[r2SCAN] SrOsOF₄ (C2/c, No. 15): magnetization M = 0.0 μ_B/atom
[r2SCAN] NaLu₂TaO₄F₄ (I4̄, No. 82): magnetization M = 0.0 μ_B/atom
[r2SCAN+D4] N₂S₃O (P1, No. 1): magnetization M = 0.0 μ_B/atom
[r2SCAN] Cs₂Pd₃Tl₅ (R3̄m, No. 166): magnetization M = 0.0 μ_B/atom
[r2SCAN] Li₂CuO₂ (C2/c, No. 15): magnetization M = 0.0 μ_B/atom [measured: Li2CuO2 (Immm): saturation moment per atom 0.198 μB (single crystal, in a saturating field, 1.45 K, pulsed-field magnetization to 60 T)]
[PBE] Li2MgGeS4 (Pmn21): magnetization M = 0.0 μ_B/atom
[r2SCAN] Ag2GaAlTe4 (I-4): magnetization M = 0.0 μ_B/atom
[r2SCAN] NaMn₂O₃ (C2/m, No. 12): magnetization M = 0.0 μ_B/atom
[r2SCAN+U] Li₂FeO₄ (Fddd, No. 70): magnetization M = 0.0 μ_B/atom
[r2SCAN+U+rVV10] CrWCl₆ (R3, No. 146): magnetization M = 0.8 μ_B/atom
[r2SCAN+rVV10] KIBr₂ (Pnma, No. 62): magnetization M = 0.0 μ_B/atom
[r2SCAN] NaPbO(BO₃) (Pnma, No. 62): magnetization M = 0.0 μ_B/atom